Computed values

[r²SCAN+rVV10 with HSE06 band edges] AgCd2InSe4 (I-42m), Cd on the In site, at the allowed chemical potentials that minimize its formation energy: formation energy (E_F = E_g/2) = 0.60 eV
[HSE] ZnSe, Se on the Zn site: (-1/-2) defect level above the top of the valence band = 1.97 eV, (-1/-2) defect level below the bottom of the conduction band = 0.45 eV
[r²SCAN+rVV10 with HSE06 band edges] ordered Mg0.75Cd0.25Te (P-4m2), native Te interstitial: photoluminescence linewidth at 300 K for recombination of a conduction-band electron with the defect in charge state +1 = 0.26 eV
[r²SCAN] Sr3Ge2B6O16 (011) surface (P-1), terminated by O over SrO, from the bulk band edges: ionization potential = 7.0 eV
[r²SCAN] Tl4V2O7 (P-3m1), (0001) surface, ending in Tl over 3 O: surface energy γ = 0.2 J m⁻²
[r²SCAN] Rh3PdIn4 (0001) surface (R-3m), terminated by In over Rh and In: workfunction = 4.4 eV
[r²SCAN] MoCoB (Pnma), dilute Al solute (remark: it replaces Mo): solution energy at the solubility limit = 1.35 eV, misfit volume ΔV = -1.0 Å³ per solute atom
[r²SCAN+rVV10] As2P (C2/m): E_exf = 15.7 meV Å⁻², E_exfol/atom = 67 meV atom⁻¹, interlayer binding energy for an energetically more favourable stacking = 19.5 meV Å⁻², ionization potential (IP) of the isolated layer = 5.46 eV, electron affinity (EA) of a single layer = 3.98 eV
[r²SCAN with HSE06 band edges] Y6WO12 (R-3), Nb-for-W substitution: number of unpaired electrons (q = +1) = 0.00, number of unpaired electrons (q = 0) = 1, number of unpaired electrons (q = -1) = 0.00
[r²SCAN+rVV10] Mg2Cd3TeS4 (I-4m2), self-trapped hole (remark: no self-trapped carrier was found): self-trapping energy = 0.00 eV
[r²SCAN+rVV10] Mg2TeSe (Cm), (11-3) surface, ending in Mg2TeSe over Mg2TeSe, from the bulk band edges: ionization potential = 6.0 eV
[HSE] HfO2 (Pca21), La on Hf's site next to Mg on Hf's site (remark: the host may rearrange around La_Hf–Mg_Hf(+2); another spin is within 0.1 eV): net spin magnetic moment m_s at defect charge +2 = 3 Bohr magnetons
[r²SCAN] Sr9Sn3O2 (01-12) surface (P-3m1), terminated by a half-occupied layer of Sr over Sr3Sn3O2, from the bulk band edges: ionization potential = 2.0 eV
[r²SCAN] Sr2SiS4 (P21/m): calculated band gap E_g = 3.4 eV [measured: optical gap = 4.35 eV (roughly, the onset of absorption, at an unstated temperature, by diffuse reflectance, on a powder)]
[r²SCAN] kyanite-type Al2GeO5 (P-1), (010) surface, ending in Al2O4 over AlGe2O4: surface energy γ = 1.3 J m⁻²
[HSE] cubic Y2O3 (Ia-3), Si-for-Y substitution neighboring a native O interstitial (remark: the host may rearrange around Si_Y–O_i(+3)): metastable (+3/+2) defect level above the top of the valence band = 0.95 eV, metastable (+3/+2) defect level below the bottom of the conduction band = 4.71 eV